Calculated properties

The V<sub>O</sub>[0] defect (site 2 of 6) in Pb<sub>3</sub>ZrTi<sub>2</sub>O<sub>9</sub> (#25) (30-atom cell) was studied in PBEsol, where its calculated largest energy gap near the Fermi level equals 1.150 eV and its calculated highest occupied to lowest unoccupied eigenvalue gap equals 0.770 eV.

The (11-20) surface of AlBNSb (R3m) (6.8 Å film) was studied in PBEsol, where its specific surface energy equals 0.6 J/m².

WMo<sub>2</sub>VS<sub>8</sub> (#8) was studied in GFN1-xTB (tight binding), where its electronic density of states near the Fermi level (within about 0.4 eV) equals 0.447 states/eV per atom.

NaAgGeS<sub>3</sub> (#4) was studied in AM05 (remark: doubtful: it includes the strain energy of another functional's geometry), where its enthalpy of formation equals -0.5 eV/atom.

The (11-20) surface of MgCd<sub>2</sub>Te<sub>3</sub> (#156) (4.7 Å film) was studied in LDA (remark: doubtful: it includes the strain energy of another functional's geometry), where its specific surface energy equals 0.3 J/m².

A sheet of In<sub>4</sub>Te<sub>2</sub>SeS (#6) (2 layers) was studied in vdW-DF, where its calculated smallest direct gap equals 0.815 eV.

Within LDA, the C<sub>Ge</sub>[0] defect in Si<sub>3</sub>C<sub>2</sub>Ge (#5) (36-atom cell, from the pure elements) (remark: doubtful: it includes the strain energy of another functional's geometry) is found to have an E<sub>form</sub> of -0.8 eV.

Within PBEsol, a (100) film of MoO2 (about 9 Å thick, with Se for the outermost O) (remark: doubtful) is found to have an electronic density of states near the Fermi level (within about 0.2 eV) of 0.438 states/eV per atom, a spin polarization near E<sub>F</sub> of 0.55 % and a highest spin magnetic moment among all atomic sites of 1.594 μB.

Experimentally, Ni (Fm-3m) has a mean surface energy of 1.81 J/m² (at the melting point). Within PBE, the (001) surface of fcc nickel (7.0 Å film) is found to have a specific surface energy of 2.2 J/m².

The (11-20) surface of thallium arsenic selenide (#160) (14.7 Å film) was studied in HSE06@PBE, where its CBM depth below vacuum equals 3.6 eV.

Within LDA, a sheet of SnGeSe4 (P2/m) (2 layers) (remark: doubtful) is found to have a work function φ of 6.0 eV.

Within HSE06, a sheet of Sb2Se2Te (R3m) (2 layers) (remark: doubtful) is found to have a CBM depth below vacuum of 4.2 eV.

Within SevenNet-0 (machine-learned potential), the Bi<sub>Mo</sub> defect in WMoSe<sub>3</sub>Te (#156) (1 in 4) (remark: doubtful: it includes the strain energy of another functional's geometry) is found to have a substitution energy E<sub>sub</sub> of 2.6 eV.

The W<sub>Hf</sub>[0] defect (site 1 of 2) in Hf<sub>2</sub>Nb<sub>3</sub>WN<sub>6</sub> (#156) (48-atom cell, from the pure elements) was studied in r2SCAN+D3(BJ) (remark: doubtful: it includes the strain energy of another functional's geometry), where its E<sub>form</sub> equals 3.0 eV.

Measurements on SiO2 (P63/mmc) find a volume of 15.23 Å³/atom (diffraction). β-tridymite SiO2 (P63/mmc) was studied in revPBE+D3(BJ), where its volume per atom equals 17 Å3/atom.

The (001) surface of TaW2 (Fmmm) (13.5 Å film) was studied in LDA (remark: doubtful: it includes the strain energy of another functional's geometry), where its specific surface energy equals 3.6 J/m².

In experiments on AlN (phase not stated), the electron affinity is 1.9 eV (clean surface, approximate). The (110) surface of cubic aluminum nitride (#216) (7.8 Å film) was studied in WC, where its CBM depth below vacuum equals 3.2 eV.

Within PBEsol, the (100) surface of HfGeO4 (I-4m2) (7.7 Å film) is found to have a CBM depth below vacuum of 3.9 eV.

The Bi<sub>Nb</sub> defect in a sheet of NbWSe<sub>4</sub> (25% Bi) was studied in GFN1-xTB (tight binding), where its electronic density of states near the Fermi level (within about 0.4 eV) equals 0.454 states/eV per atom.

Within PET-OMat-S (machine-learned potential), PtNiGeSi (#11) (remark: without LO-TO splitting) is found to have a maximum zone-center phonon frequency (no LO-TO splitting) of 385 cm-1.

A sheet of indium monosulfide (#12) (3 layers) was studied in LDA, where its ionization potential equals 5.9 eV.

Bi<sub>4</sub>Se<sub>3</sub>SI<sub>4</sub> (#6) was studied in PET-MAD-S 1.6 (machine-learned potential), where its enthalpy of formation equals -0.6 eV/atom.

The V<sub>S</sub>[0] defect (site 5 of 6) in W<sub>2</sub>MoS<sub>6</sub> (#8) (27-atom cell) was studied in PBE+D3(BJ), where its average outward displacement of the defect's nearest neighbors equals -0.014 angstrom and its displacement d<sub>max</sub> of the most displaced host atom equals 0.068 angstrom.

A sheet of Hf2N2ClBr (R3m) (1 layer) was studied in LDA (remark: doubtful), where its ionization potential equals 6.3 eV.

Within rSCAN, the (010) surface of AgBi<sub>2</sub>S<sub>3</sub>Br (#11) (10.0 Å film) is found to have a CBM depth below vacuum of 4.1 eV.

The (101) surface of RuSn<sub>2</sub> (#140) (8.5 Å film) was studied in PBEsol, where its work function φ equals 4.5 eV.

The (11-20) surface of AlBAs<sub>2</sub> (#160) (9.3 Å film) was studied in PBE+D3(BJ), where its calculated smallest direct gap equals 0.865 eV.

The Te<sub>Se</sub> defect (site 2 of 6) in TaNbSSe<sub>3</sub> (#156) (1 in 18) was studied in PBE+D3(BJ), where its substitution energy E<sub>sub</sub> equals 0.8 eV.

The Mg<sub>Li</sub> defect (next to 4 As, 4 Fe and 1 P) in Li<sub>2</sub>Fe<sub>2</sub>PAs (#99) (25% Mg) was studied in PBEsol, where its electronic density of states near the Fermi level (within about 0.4 eV) equals 0.499 states/eV per atom.

Within PBE, the (001) surface of indium(I) chloride (#63) (20.3 Å film) is found to have a CBM depth below vacuum of 3.4 eV.

A sheet of SnSSe (#186) (2 layers) was studied in r2SCAN+D3(BJ) (remark: doubtful), where its CBM depth below vacuum equals 5.7 eV.

Within PBEsol, a sheet of Al<sub>6</sub>TeS<sub>2</sub>Se<sub>3</sub> (remark: doubtful) is found to have a CBM depth below vacuum of 3.9 eV.